## B3 aluminium antimonide
PBE+D3 results
volume per atom: 29.7 Å^3/atom
measured: volume = 28.86 Å³/atom (diffraction)

## SrCaCd4Sb4 in C2/m
r2SCAN meta-GGA results
volume per atom: 29.9 Å^3/atom

## CSi7 in R3, rhombohedral
GGA-PBE results
volume per atom: 16.0 Å^3/atom

## InTaS2Se2 in Pm
PBE+D3(BJ) results
volume per atom: 23.3 Å^3/atom

## MgPbO2 (magnesium lead oxide) in P4mm, tetragonal
rev-vdW-DF2 results
volume per atom: 17.5 Å^3/atom

## ordered BeSe0.75S0.25 in P-43m, cubic
BLYP results
volume per atom: 17.2 Å^3/atom

## Mo in Im-3m
MACE-MPA-0 (machine-learned potential) results
volume per atom: 15.6 Å^3/atom
measured: volume = 15.57 Å³/atom (diffraction)

## AsOTa in P21/c, monoclinic
MACE-MPA-0 (machine-learned potential) results
volume per atom: 15.8 Å^3/atom